Calculated properties

- Pd9 W1 Zn2 in P4/mmm, #123: PET-MAD-S 1.6 (machine-learned potential) shear modulus (Hill average) 69.51 GPa, Young's modulus (Hill average) 182.4 GPa, elastic constant C11 231.7 GPa, elastic constant C12 129.5 GPa, elastic constant C13 129.5 GPa, elastic constant C33 215.4 GPa
- Rh2 Sn2 Sr1 in Cmme, #67, In-for-Sn substitution (5-fold site), on 1 of 12 sublattice sites: DFT-PBEsol substitution energy 0.62 eV
- Mg3MnSn2Br18 in P-1: DFT-PBEsol (remark: doubtful: it relaxed to a cell whose proportions differ from the given one's by over 8%) mean electron effective mass 2.12 m_e
- Cu4 In1 Sb1 in F-43m, #216, Pb-for-Sb substitution, on 1 of 4 sublattice sites: DFT-PBEsol substitution energy 0.12 eV
- N8 Sc5 Y3 in Pm, #6, neutral N vacancy (site 1 of 8), 32-atom simulation cell, with respect to the elemental phases: DFT-HSE06 (remark: doubtful: it includes the strain energy of another functional's geometry) formation energy 3.61 eV
- Au8 Ga2 Sc1 in C2/m, #12: PET-OMat-S (machine-learned potential) bulk modulus 100 GPa
- NaBiF6 in R-3, Ba substituting for Na, 1 in 4: PBEsol+D3(BJ) calculated widest gap near the Fermi level 4.927 eV, calculated gap between filled and empty levels 0.000 eV
- (11-20) Ca1 Nb1 O3 surface in R3c, #161, 5.6 Å thick layer: BEEF-vdW work function 3.01 eV
- Ba1 Bi1 Ca1 Cu1 O5 in P4mm, #99, N-for-O substitution (4-fold site), on 1 of 20 sublattice sites: DFT-r2SCAN lattice constant a 3.993 Å, lattice constant c 8.573 Å, mean distance from the doped site to its 2 nearest neighbours 2.086 Å, change in volume per atom -0.593 %
- C4 Mo1 Nb1 Si2 in P3m1, #156, Ta-for-Mo substitution, on 1 of 4 sublattice sites: r2SCAN+SOC substitution energy -1.21 eV
- Cu2 Ga9 Y3 in C2/m, #12, Ge-for-Ga substitution (6-fold site), on 1 of 18 sublattice sites: DFT-r2SCAN substitution energy 0.37 eV
- (100) Ag4 Ba1 Sb2 surface in P42/mnm, #136, 12.7 Å thick layer: DFT-HSE06 (remark: doubtful: it includes the strain energy of another functional's geometry) surface energy 0.55 J/m2
- Mn1 O4 Pd1 in C2/m, #12, free-standing 2D crystal, 2-layer: r2SCAN+rVV10 (remark: not the ground state) ionization energy 8.05 eV
- (110) C1 Hf2 N1 surface in P4/nmm, #129, 4.6 Å thick layer: r2SCAN+SOC calculated band gap 0.00 eV
- Ca5Pb3 in P63/mcm, (10-11) surface, 5.2 Å film: PET-OMat-S (machine-learned potential) surface energy 0.49 J/m2
- manganese aluminum (MnAl) in P4/mmm, #123, (101) surface, 8.5 Å thick layer: DFT-PBEsol mean distance to the nearest neighbour 2.564 Å, distance between the film's outermost nuclei 6.652 Å, shortest distance between two atoms 2.552 Å
- Ca3 Co2 O6 in R-3c, #167: HISS calculated gap between filled and empty levels 3.129 eV, largest spin moment on one atom 3.164 μB; vs observed: ordered moment 5.25 μB (trigonal, single crystal, for Co, magnetometry)
- copper germanium sulfide (Cu2GeS3) in Imm2, #44, Zn-for-Cu substitution, on 1 of 10 sublattice sites: SCAN+rVV10 (remark: doubtful: it includes the strain energy of another functional's geometry) substitution energy -0.37 eV
- (110) Co1 Ni1 Zn2 surface in Fm-3m, #225, 6.0 Å thick layer: DFT-PBEsol density of states within about 0.2 eV of the Fermi level 1.151 states/eV per atom, spin polarisation near the Fermi level -60.53 %, largest spin moment on one atom 0.850 μB
- Al2 In2 N1 P3 in Pmm2, #25, neutral antisite N on the P sublattice (site 1 of 2), 32-atom simulation cell, with respect to the elemental phases: MACE-MPA-0 (machine-learned potential) formation energy 0.04 eV
- InGa3Se4Te2 in Cm, neutral In interstitial, 30-atom cell, from the pure elements: r2SCAN+D4 formation energy 1.81 eV
- wolframite-type gallium tantalate, C-for-O substitution (next to 2 Ga and 1 Ta), on 1 of 16 sublattice sites: DFT-r2SCAN lattice constant a 4.550 Å, lattice constant b 5.731 Å, lattice constant c 5.017 Å, mean distance from the doped site to its 3 nearest neighbours 1.846 Å, change in volume per atom 2.784 %
- Cl5 Cr1 F1 La1 in I4mm, #107: DFT-HSE06 volume 30.3 Å³/atom
- (001) Fe2 Ni5 Pt2 surface in C2/m, #12, 18.7 Å thick layer: DFT-PBEsol calculated band gap 0.00 eV
- Ag1 Cl6 Fr1 Sn1 in P312, #149: r2SCAN+SOC mean electron effective mass 1.06 m_e
- (11-20) Co2 La6 Pd1 surface in P-31m, #162, 10.4 Å thick layer: DFT-HSE06 calculated band gap 0.00 eV
- (100) Al1 As2 In2 Sb1 surface in I-4m2, #119, 10.8 Å thick layer: PBEsol+D3(BJ) ionization energy 4.68 eV
- Cd4 Hg1 Mg1 S6 in Cm, #8, neutral antisite Hg on the Cd sublattice (site 2 of 4), 36-atom simulation cell, with respect to the elemental phases: DFT-r2SCAN formation energy 1.22 eV
- Cd5 Hg1 Mg2 S8 in Fmm2, #42: PBEsol+D3 hole mass (harmonic mean over directions) 0.364 m_e
- CdHgSeTe in Pmc21: HISS calculated smallest direct gap 0.985 eV
- Au1 Ba1 Ni1 Sn2 in P4/nmm, #129: DFT-PBEsol (remark: without LO-TO splitting) highest zone-center phonon frequency 198 cm-1
- Ni3 Rh3 Zr2 in Pmmm, #47: DFT-PBEsol volume 13.8 Å³/atom